| formula | space group | experiment | theory | result |
|---|---|---|---|---|
| Rb2CO3 | P21/c, no. 14 | - | DFT (r2SCAN) | a-axis lattice constant 5.875 angstrom; b-axis lattice constant 10.059 angstrom; c 7.406 angstrom; β 98.25 ° |
| CsCl-type YAu | - | a = 3.559 Å (CsCl type, 298 K) | r²SCAN+D4 | a-axis lattice constant 3.574 angstrom |
| β′-CuZn | - | a = 2.945 Å (CsCl type) | r²SCAN+rVV10 | a-axis lattice constant 2.906 angstrom |
| antifluorite K2Te | - | a = 8.168 Å (antifluorite) | optB88-vdW | a-axis lattice constant 8.117 angstrom |
| NbBr5 | P-1 | - | BEEF-vdW | a-axis lattice constant 6.925 angstrom; b-axis lattice constant 7.523 angstrom; c 10.161 angstrom; α 109.34 °; β 91.16 °; γ 116.07 ° |
| Rb2AgVS4 | Fddd, no. 70 | a = 5.82, b = 13.359, c = 23.184 Å (diffraction, on the paper's own axes) | revPBE | a-axis lattice constant 5.921 angstrom; b-axis lattice constant 14.166 angstrom; c 24.632 angstrom |
| 2H-MoSe2 | - | a = 3.3, c = 12.8 Å (hexagonal) | r²SCAN-L | a-axis lattice constant 3.331 angstrom; c 13.643 angstrom |
| rock-salt LaP | - | a = 6.025 Å (NaCl type) | MS2 | a-axis lattice constant 6.034 angstrom |
| CuNb3O8 | P21/c, no. 14 | a = 7.536 Å (powder X-ray diffraction, on the paper's own axes) | BLYP | a-axis lattice constant 7.754 angstrom; b-axis lattice constant 5.119 angstrom; c 15.705 angstrom; β 106.54 ° |
| Tl2TeI6 | P21/c, no. 14 | a = 7.765, b = 8.174, c = 13.756 Å (X-ray powder diffraction, on the paper's own axes) | PBE+D3 | a-axis lattice constant 7.736 angstrom; b-axis lattice constant 8.213 angstrom; c 13.593 angstrom; β 123.98 ° |
| Mo2S3 | P21/m, no. 11 | - | MS2 | a-axis lattice constant 6.133 angstrom; b-axis lattice constant 3.186 angstrom; c 8.657 angstrom; β 102.72 ° |
| LiBO2 | P21/c | a = 5.853, b = 4.346 Å (monoclinic, infinite BO2 chains, single crystal, P2_1/c setting, single-crystal XRD, on the paper's own axes) | rev-vdW-DF2 | a-axis lattice constant 5.853 angstrom; b-axis lattice constant 4.382 angstrom; c 6.404 angstrom; β 115.11 ° |